Q: What does HSE give for Si-site Zn (6-fold site) in trigonal Zr$_{2}$Ni$_{12}$Si$_{7}$ (zirconium nickel silicide) in No. 147 (sublattice concentration 1/14)?
A: The substitution energy is 0.7 eV.

Q: What does PET-OMat-S (machine-learned potential) give for HgMoIr2 in P4/mmm?
A: The elastic constant C44 is 64.70 GPa, the Poisson's ratio (Hill average) is 0.336, the longitudinal speed of sound in a polycrystal is 4.202 km/s, the transverse speed of sound in a polycrystal is 2.090 km/s and the elastic Debye temperature is 275.5 K.

Task: estimate the BEEF-vdW result for tetragonal Ti-Ga compound Ti$_{2}$Ga$_{3}$ (110) in No. 83 (thickness t = 8.8 Å).
Answer: density of states within about 0.2 eV of the Fermi level 0.904 states/eV per atom

Q: What does r²SCAN give for Co-site Zn in cubic Nb-Rh-Co compound NbRhCo$_{4}$ in No. 216 (sublattice concentration 1/16)?
A: The lattice constant a is 6.686 Å, the mean distance from the doped site to its 6 nearest neighbours is 2.401 Å and the change in volume per atom is 0.580 %.

Q: What does r²SCAN give for Ti substituting for Ga (site 2 of 2) in β-Ga2Se3 in Cc (1 in 12)?
A: The net spin moment of the cell is 1 μB and the largest spin moment on one atom is 0.820 μB.

Q: What does r2SCAN+rVV10 give for a neutral Cu-on-S antisite in triclinic Cu$_{2}$ZrSSeTe in No. 2 (24-atom simulation cell)?
A: The net spin moment of the cell is 1 μB and the largest spin moment on one atom is 0.178 μB.

Q: What does r2SCAN+SOC give for tetragonal Ag-Al compound AgAl$_{3}$ (110) in No. 129 (thickness t = 6.1 Å)?
A: The work function is 4.5 eV.

Task: estimate the HSE result for CuAgSiSe3 in P1.
Answer: calculated band gap 0.6 eV

Task: estimate the vdW-DF3-opt1 result for a neutral missing Li atom (next to 4 Li and 4 Sb) in cubic Li$_{2}$PdSb (lithium palladium antimonide) in No. 216 (32-atom host supercell, chemical potentials taken from the elemental phases) (remark: doubtful: it includes the strain energy of another functional's geometry).
Answer: formation energy 1.0 eV

Q: What does GGA-PBEsol give for triclinic Ag$_{2}$Zn$_{2}$AlGaSe$_{6}$ in No. 1?
A: The transverse speed of sound in a polycrystal is 2.004 km/s and the elastic Debye temperature is 233.6 K.

Task: estimate the GGA-PBEsol result for hexagonal Ca-Au-Al compound CaAuAl in No. 189.
Answer: formation energy -0.7 eV/atom

Task: estimate the r2SCAN+D3(BJ) result for a neutral missing S atom (site 5 of 8) in monoclinic Hf$_{2}$ZrNbS$_{8}$ (hafnium zirconium niobium sulfide) in No. 6 (24-atom simulation cell).
Answer: density of states within about 0.4 eV of the Fermi level 0.446 states/eV per atom

Q: What does MS0 give for W substituting for Zn in kesterite Cu2ZnGeS4 in I-4 (1 in 4)?
A: The calculated widest gap near the Fermi level is 0.336 eV and the calculated gap between filled and empty levels is 0.000 eV.
As measured, undoped Cu2ZnGeS4 (I-4) has a band gap of 2.25 eV (single crystal, spectroscopic ellipsometry at room temperature).

Q: What does GGA-PBEsol give for YZnFeO6 in P312?
A: The formation energy is -1.6 eV/atom.

Task: estimate the HSE result for the (11-20) surface of CsYSnCl6 in P312 (10.8 Å film).
Answer: calculated band gap 4.7 eV

Task: estimate the v2-sregTM result for Hf3S5Te in R3.
Answer: calculated band gap 0.9 eV

Task: estimate the HSE result for a (1 0 1)-oriented surface of SrGaAlSe4 in P4/nbm, no. 125 (12.0 Å film).
Answer: electron affinity 3.5 eV

Task: estimate the r²SCAN result for monoclinic Ca-Bi compound Ca$_{2}$Bi$_{3}$ (010) in No. 12 (thickness t = 9.0 Å).
Answer: work function 2.2 eV

Q: What does r²SCAN give for Ga substituting for Ge in Hf3Zr2Ge3 in P63/mcm (1 in 12)?
A: The density of states within about 0.4 eV of the Fermi level is 0.466 states/eV per atom.

Task: estimate the HSE result for Ru-site Pt in hexagonal Mo-Ru-Ni compound Mo$_{2}$Ru$_{3}$Ni$_{3}$ in No. 187 (sublattice concentration 1/9).
Answer: density of states within about 0.4 eV of the Fermi level 0.522 states/eV per atom

Q: What does r²SCAN give for the (11-20) surface of Cs2TcF6 in P-3m1 (6.2 Å film)?
A: The surface energy is 0.3 J/m2.

Q: What does HSE give for a neutral missing La atom in tetragonal La$_{2}$ScRh$_{4}$P$_{3}$ (lanthanum scandium rhodium phosphide) in No. 115 (30-atom simulation cell)?
A: The density of states within about 0.4 eV of the Fermi level is 0.342 states/eV per atom.

Q: What does rSCAN give for a neutral Ag-on-Mg antisite in orthorhombic KMgAgSe$_{2}$ (potassium magnesium silver selenide) in No. 67 (30-atom host supercell, chemical potentials taken from the elemental phases) (remark: doubtful: it includes the strain energy of another functional's geometry)?
A: The formation energy is 3.2 eV.

Q: What does GGA-PBEsol give for Mg substituting for Si in orthorhombic PtSi in Pnma (1 in 16)?
A: The density of states within about 0.4 eV of the Fermi level is 0.223 states/eV per atom.